{"compound": "cubic double perovskite Ba2YNbO6", "system": "(001) biaxial strain, ε = +2.4%", "method": "HSE06@PBE", "calculated bandgap [eV]": 4.7, "experimental value": "unstrained Ba2YNbO6 (Fm-3m): band gap 3.8 eV (powder, diffuse reflectance)"}
{"compound": "orthorhombic TaAu2", "space_group": "Cmmm", "system": "with the lattice vectors of TaRh2", "method": "DFT-r2SCAN", "calculated bandgap [eV]": 0.0}
{"compound": "tetragonal In2BiAs", "space_group": "P-4m2", "system": "with the lattice vectors of In2BiSb", "method": "PBEsol+D3", "calculated bandgap [eV]": 0.0}
{"compound": "A15 Nb3Ir", "system": "uniaxial strain ∥ [111]: -1%", "method": "DFT-r2SCAN", "calculated bandgap [eV]": 0.0, "experimental value": "unstrained Nb3Ir (Pm-3n): band gap 0 eV (a metal, no gap)"}
{"compound": "monoclinic ordered Mg0.5Zn0.25Hg0.25Se", "space_group": "Cm", "system": "uniaxial strain ∥ [100]: -2%", "method": "DD-PBE0", "calculated bandgap [eV]": 2.0}
{"compound": "monoclinic InB3NP3", "space_group": "Pm", "system": "with the lattice vectors of GaB3NP3", "method": "DFT-r2SCAN", "calculated bandgap [eV]": 0.0}
{"compound": "monoclinic ordered NaSbSe0.5S1.5", "space_group": "Pm", "method": "HSE12", "calculated bandgap [eV]": 1.7}
{"compound": "hexagonal Mn2Ir3Ge", "space_group": "P63/mmc", "method": "DFT (LDA)", "remark": "not the ground state", "calculated bandgap [eV]": 0.0}
{"compound": "MAX-phase Mo2GaC", "system": "uniaxial strain ∥ [11-20]: -0.75%", "method": "r2SCAN+rVV10", "calculated bandgap [eV]": 0.0, "experimental value": "unstrained Mo2GaC (MAX phase, P63/mmc): band gap 0 eV (a metal, no gap)"}
{"compound": "tetragonal HfZrN2O", "space_group": "I4mm", "system": "with the lattice vectors of HfTiN2O", "method": "B3PW91", "calculated bandgap [eV]": 3.1}
{"compound": "Al4SiC4", "space_group": "P63mc", "system": "-2% biaxial strain in the (0001) plane", "method": "DFT-HSE06", "calculated bandgap [eV]": 1.9, "experimental value": "unstrained Al4SiC4 (hexagonal wurtzite-type Al4SiC4, P63mc): band gap 2.5 eV (phase modulated spectroscopic ellipsometry)"}
{"compound": "Pb5HgS3Te3", "space_group": "P3m1", "method": "GW (G₀W₀@r2SCAN)", "calculated bandgap [eV]": 0.9}